Ba2MgGe2O7 in P-421m (gap: HSE06, wavelength: 589, thickness: 500) was studied in an independent-particle absorption spectrum (r2SCAN, shifted to HSE06's gap), where its computed blueshift of the optical absorption onset from the electronic band gap equals 0.19 eV, its real refractive index (589 nm) equals 1.73 and its Δn(589 nm) equals 0.038.

Within r²SCAN, Mg₂VN₃(100) surface in Cmc2₁, #36 is found to have a surface energy γ of 1.38 J/m2.

Zr₃O in R-3c, #167 was studied in r²SCAN, where its ρ equals 6.70 g/cm3, its energy above the convex hull of competing phases equals -13 meV per atom and its electronic density of states at the Fermi level N(E_F) equals 0.34 per eV per atom.

orthorhombic SmAlO₃ was studied in HSE06 (remark: 4f levels left out), where its computed minimum direct energy gap equals 6.11 eV and its computed electronic band gap E_g with SOC included equals 6.06 eV.

GeV₃O₉ in Cc, #9 was studied in r2SCAN+U, with HSE06's ε∞, where its maximum phonon frequency ω_max at Γ (with NAC) equals 1020 1/cm and its largest principal refractive index equals 2.07.

Within HSE06, Sr3CaO4 in I4/mmm is found to have a computed band gap of 4.88 eV.

Within r²SCAN, Gd₃WO₆(BO₃) in P6₃, #173 is found to have a mean atomic volume of 12.2 Å³ per atom.

Within r2SCAN, harmonic, YHf₃N₄ in Cmmm, #65 is found to have a lowest zone-centre optical mode frequency calculated with r2SCAN (negative if imaginary) of 102 1/cm, a highest optical phonon frequency at the Gamma point calculated with r2SCAN without LO/TO splitting of 574 1/cm, a lowest r2SCAN phonon frequency at zone-boundary points q = G/2 (negative if imaginary) of 87 1/cm, a r²SCAN minimum phonon frequency (negative if imaginary, otherwise set to 0) of 0 1/cm, an upper limit of the r2SCAN phonon spectrum of 574 1/cm and a phonon DOS centroid (r2SCAN) of 317 1/cm.

Within r²SCAN, LuGe2 in Cmcm is found to have a v_F (rms) of 8.15 10⁵ m/s, a plasma frequency along the a axis of 5.91 eV, a plasma frequency along the b axis of 3.91 eV and a Drude plasma frequency for E ∥ c of 6.92 eV.

Hf₄Se in P2/c, #13 was studied in r²SCAN, where its shear modulus of elasticity equals 49 GPa and its elastic modulus (E) equals 128 GPa.

Ti₈ON₇ in Fm-3m, #225 was studied in r²SCAN, where its lowest plasma frequency ω_p along any direction equals 4.52 eV, its maximum directional plasma frequency ω_p,max equals 4.52 eV, its plasma frequency along the a axis equals 4.52 eV, its plasma frequency along the b axis equals 4.52 eV, its Drude plasma frequency for E ∥ c equals 4.52 eV and its v_F (rms) equals 4.41 10⁵ m/s.

Within r2SCAN+rVV10, BiZrO₄ in P-1, #2 is found to have a largest longitudinal-mode acousto-optic figure of merit of 6.71 10⁻¹⁵ s³/kg, a largest Brillouin scattering figure of merit n⁷p²/ρv of 406.7 10⁻⁹ m² s/kg, a pressure dependence of the mean index of refraction d⟨n⟩/dP of -1.04 10⁻³ per GPa and a stress-optical constant C_max of 15.22 per TPa.

Within G0W0@r2SCAN, with spin-orbit coupling where it matters, at 300 K, Ba₃Sc₄O₉ in R-3, #148 (start: r²SCAN, carriers: holes) is found to have a G0W0 hole density-of-states effective mass of 1.92 m_0.

Within strained cells' levels (r2SCAN, without spin-orbit coupling), KNbSe₂ in P6₃/mmc, #194 is found to have a deformation potential E_def of the valence band of 2.1 eV.

Within Boltzmann equation in r2SCAN+rVV10, Ga₅As₃Te₃ in Cm, #8 (temperature: 300) is found to have a BTE-calculated mean phonon thermal conductivity κ_ph at 300 K using the r²SCAN functional of 8.06 W/m·K, a lattice thermal conductivity along the least conductive direction at 300 K (BTE, r2SCAN) of 7.31 W/m·K, a ratio of κ_L in the most conductive direction to that in the least conductive at 300 K (Boltzmann transport, r²SCAN) of 1.20, a mean fractional phonon linewidth ⟨Γ/ω⟩ at T = 300 K from vdW-corrected r²SCAN of 0.7 % and an off-diagonal share of the phonon thermal conductivity at 300 K (r2SCAN including dispersion interactions) of 0.87 %.

Sc₅Bi₄Te in I4/m, #87 was studied in r2SCAN+rVV10, where its current spin polarization P (majority minus minority) equals 0.00 %, its v_F (rms) equals 5.67 10⁵ m/s, its lowest plasma frequency ω_p along any direction equals 3.00 eV, its resistivity × mean free path (ρλ) equals 31.1 10⁻¹⁶ Ω m², its ρ × λ (best axis) equals 30.0 10⁻¹⁶ Ω m² and its resistivity–mean free path product along the least favorable axis equals 31.7 10⁻¹⁶ Ω m².

MgAl₂O₄ spinel (temperature: 300, grain: 20, mass of: Mg, mass: 109.8) was studied in Boltzmann equation in r2SCAN, with Mg's mass set to 109.8, where its off-diagonal share of the phonon thermal conductivity at 300 K from r2SCAN Boltzmann transport with one atomic species assigned a different mass equals 4.00 %, its relative weight of four-phonon processes in the scattering of heat-conducting phonons at 300 K after changing the mass of one atomic species (r2SCAN Boltzmann transport) equals 2.0 %, its mean free path above which phonons carry half of the heat at 300 K (Boltzmann transport equation, r²SCAN, altered mass for one element) equals 112.8 nm, its κ_ph,a (300 K, r2SCAN BTE, modified mass for one atomic species) equals 26.91 W/m·K, its phonon thermal conductivity along the b axis at T = 300 K from r²SCAN Boltzmann transport calculations with the mass of one atomic species modified equals 26.91 W/m·K and its lattice thermal conductivity along the c axis at 300 K (BTE, r2SCAN, one element's mass modified) equals 26.91 W/m·K.

Sr₂LaNbO₆(010) surface in P2₁/c, #14 was studied in r²SCAN, where its surface energy γ equals 0.91 J/m2.

Pd8In2As in P4/mmm was studied in r²SCAN, where its r2SCAN square-wire resistivity ρ (w = 8 nm, T = 300 K, any SOC correction included) equals 33.9 μΩ cm, its Drude relaxation time at 300 K (r2SCAN, with any spin-orbit correction) equals 26.7 fs, its phonon-limited resistivity at 77 K from the Ziman formula (r2SCAN, including any spin-orbit correction) equals 2.24 μΩ cm, its plasma frequency (r2SCAN, with any SOC correction) equals 3.91 eV, its phonon-limited TCR at 300 K (r2SCAN, including any SOC correction) equals 0.351 % per K and its ρ_max/ρ_min over directions (r2SCAN, SOC-corrected where applicable) equals 1.60.

Cu₂₃Ag₁₇(011) surface in P1, #1 was studied in r²SCAN, where its surface energy γ equals 1.19 J/m2.

Within r²SCAN, Y₂CTe in P6₃/mmc, #194 is found to have a mean free path above which phonons carry half of the heat at 300 K (Boltzmann transport, r²SCAN) of 16.2 nm and a r2SCAN BTE 4ph share of heat-carrying phonon scattering at T = 300 K of 6.6 %.

HgTe in F-43m (temperature: 300) was studied in Boltzmann equation in the hybrid HSE06, where its mean frequency-normalised phonon linewidth at 300 K from HSE06 Boltzmann transport equals 4.87 % and its relative weight of the Wigner coherence term in κ_lat at 300 K (BTE with the HSE06 hybrid functional) equals 2.92 %.

Ba₂NiOsO₆ in P-3m1, #164 was studied in r2SCAN, with independent particles, where its imaginary refractive index k of the film at 193 nm equals 0.82, its film RI at 193 nm equals 2.20 and its thickness for OD 3 at 193 nm equals 127 nm.

Within PBEsol, with HSE06's band energies, cristobalite-type BAsO₄ is found to have a product of the electron mobility and the 3/2 power of the relative DOS effective mass of 41 cm²/(V s) and an electron mobility along the c axis of a tetragonal, trigonal or hexagonal crystal of 83 cm²/(V s).

LT-ZrMo₂O₈ was studied in r2SCAN+rVV10, where its E_form equals -2.52 eV per atom.

Within r²SCAN, Bi₂MgTe₄(0001) surface in R-3m, #166 is found to have an ionization potential (IP) of 5.43 eV.

Within Boltzmann equation in r2SCAN, with Hg's mass set to 112.4, HgBeTe₂ in I-42d, #122 (temperature: 300, mass of: Hg, mass: 112.4) is found to have a Tr(κ_ph)/3 at T = 300 K from the phonon Boltzmann equation at the r2SCAN level, with one atomic species assigned a different mass of 2.48 W/m·K, a lattice thermal conductivity along the most conductive direction at 300 K (BTE, r2SCAN, atomic mass of one element changed) of 2.62 W/m·K, a minimum over directions of the lattice thermal conductivity κ_l at 300 K from r2SCAN Boltzmann transport with mass substitution on one element of 2.20 W/m·K, a ratio of κ_ph along the most conductive direction to that along the least conductive at 300 K with one element assigned a different mass (Boltzmann transport, r²SCAN meta-GGA) of 1.19, a direction-averaged κ_L at 300 K without isotope scattering (r2SCAN phonon BTE, modified atomic mass for one element) of 2.50 W/m·K and a mean phonon Γ/ω at 300 K (r2SCAN BTE, atomic mass of one species altered) of 2.04 %.

SrIrIn₂ in Cmcm, #63 (pH: 7) was studied in a Pourbaix diagram (r2SCAN+rVV10, with tabulated energies of ions and oxides), where its Pourbaix decomposition energy at pH 7 and 1.23 V equals 4.15 eV per atom, its fraction of non-O, non-H atoms dissolved or released as gas at pH 7 and 1.23 V equals 25 % and its volume ratio of oxygen-containing solid products to the parent phase at pH 7 and 1.23 V equals 1.6.

Ca₂AuIn in Fm-3m, #225 was studied in r²SCAN, where its shear modulus of elasticity equals 20 GPa and its elastic modulus (E) equals 52 GPa.

AgZn₂BO₄ in Pmn2₁, #31 was studied in TASK, where its computed difference between the minimum direct gap and the fundamental gap with the TASK functional equals 0.66 eV.

Within r²SCAN, CaSeO₃ in Pnma, #62 is found to have a shear modulus of elasticity of 32 GPa and an elastic modulus (E) of 83 GPa.

Within r²SCAN, Sc₅O₇ in C2/m, #12 is found to have a mean atomic volume of 12.3 Å³ per atom.